{"formula": "zeta′-Au5Sn", "case": "(10-10) biaxial strain, ε = +1.6%", "xc": "r2SCAN", "calculated band-gap energy [eV]": 0.0, "measured": "unstrained Au5Sn (R32): band gap = 0 eV (a metal, no gap)"}
{"formula": "alpha′-CoFe", "case": "uniaxial [110] strain of -2%", "xc": "PBEsol", "calculated band-gap energy [eV]": 0.0, "measured": "unstrained CoFe (phase not stated): band gap = 0 eV (metallic, no gap)"}
{"formula": "PdNi7", "sg": "P2/m", "case": "(001) biaxial strain, ε = -1.5%", "xc": "LDA", "calculated band-gap energy [eV]": 0.0}
{"formula": "Hf3Si3N8", "sg": "R3", "xc": "RPBE", "calculated band-gap energy [eV]": 2.8}
{"formula": "β-LiAlO2", "xc": "r²SCAN0", "calculated band-gap energy [eV]": 8.0}
{"formula": "MoSe2", "sg": "R3m", "case": "on the lattice of MoS2", "xc": "GW (G0W0 from PBEsol)", "calculated band-gap energy [eV]": 0.9, "measured": "MoSe2 (R3m): optical gap = 1.54 eV (nanostructure, 1 layer, photoluminescence)"}
{"formula": "Ti2Nb3N5", "sg": "P-6m2", "xc": "PW91", "calculated band-gap energy [eV]": 0.0}
{"formula": "MoRu3", "sg": "P63/mmc", "case": "+3% biaxial strain in the (0001) plane", "xc": "PBE", "calculated band-gap energy [eV]": 0.0}